First-principles data

formula & space group & theory & mean atomic volume [Å³ per atom] & experiment \\
\hline
Cd$_5$ZnS$_2$Se$_4$ & R3 & DFT-r2SCAN & 26.6 & - \\
rock-salt scandium nitride & Fm$\bar{3}$m & SevenNet-0 (machine-learned potential) & 11.5 & volume = 11.46 Å³/atom (diffraction) \\
η-Sn$_4$Au & Ccce & DFT-PBE & 26.1 & Sn4Au (Aea2): volume = 24.84 Å³/atom (diffraction) \\
Al$_2$FeMnF$_{10}$ & C2/m & DFT-PBE & 12.5 & - \\
L12 Co$_3$Al & - & DFT-PBEsol & 11.0 & - \\
ZrHf$_3$C$_4$ & Pm$\bar{3}$m & DFT-PBEsol & 12.3 & - \\
ZnMgF$_4$ & P$\bar{4}$2$_1$m & SevenNet-0 (machine-learned potential) & 11.8 & - \\
alpha-AlF3 & R-3c & PET-OMat-S (machine-learned potential) & 11.6 & volume = 10.90 Å³/atom (diffraction) \\
CuAl & Pmmn & PET-OMat-S (machine-learned potential) & 13.6 & CuAl (C2/m): volume = 14.03 Å³/atom (diffraction) \\
tetragonal hafnium oxide & - & DFT-PBEsol & 10.8 & HfO2 (P21/c): volume = 11.53 Å³/atom (diffraction) \\
Cd$_2$TeSe & P$\bar{4}$m2 & BLYP & 34.1 & - \\
ReTe2 & Pa-3 & DFT-PBEsol & 22.6 & - \\
RuTiO$_4$ & Cmmm & DFT-PBE & 10.8 & - \\
Ga$_5$AsSb$_4$ & Imm2 & DFT-PBE & 28.7 & - \\
Ba6HfTiO10 & I-42m & PBE+U & 18.8 & - \\
Pd4S & P-421c & DFT-PBE & 15.2 & - \\